Computed values

## LaYO₃ (space group #164), biaxial ε_∥ = +2.4%, (0001) plane
MACE-MPA-0 (machine-learned potential) results
volume: 15.5 Å³ per atom

## Sc₂YN₃ (space group #139)
PET-OMAD-S (machine-learned potential) results
volume: 12.3 Å³ per atom

## L10 FePt, biaxial ε_∥ = +0.5%, (001) plane
LDA results
volume: 13.1 Å³ per atom
measured: unstrained FePt (P4/mmm): volume 13.70 Å³/atom (diffraction)

## AlInO₃ (space group #167)
PBEsol results
volume: 10.0 Å³ per atom

## FeCo₇ (space group #123)
PBE results
volume: 11.0 Å³ per atom

## ordered In₀.₅Al₁.₅Se₃ (space group #8)
PBEsol results
volume: 23.3 Å³ per atom

## cubic BaTiO3 (space group Pm-3m), -1% biaxial strain in the (001) plane
LDA results
volume: 12.1 Å³ per atom
measured: unstrained BaTiO3 (Pm-3m): volume 12.86 Å³/atom (diffraction)

## norsethite BaMgC₂O₆ (space group #167)
LDA results
volume: 11.6 Å³ per atom
measured: BaMgC2O6 (R32): volume 12.21 Å³/atom (diffraction)

## Ta₂WTiO₈ (space group #6)
PBE results
volume: 11.6 Å³ per atom

## VNiSi (space group #216)
LAK results
volume: 13.9 Å³ per atom

## ordered Mg₀.₅Zn₀.₅O (space group #156), biaxial ε_∥ = +1.6%, (0001) plane
PBE+D3(BJ) results
volume: 12.1 Å³ per atom

## TaTi₂SnSe₈ (space group #10)
r2SCAN+D3(BJ) results
volume: 23.5 Å³ per atom